Computed values

rutile TiO2 in P42/mnm, +2.4% biaxial strain in the (100) plane / Buckingham (force field) / average volume per atom: 10.3 Å³ per atom; vs experiment: unstrained TiO2 (P42/mnm): volume 10.41 Å³/atom (diffraction)
orthorhombic Rb₂CaSnIBr₅ in Pmmm / PBEsol / average volume per atom: 38.4 Å³ per atom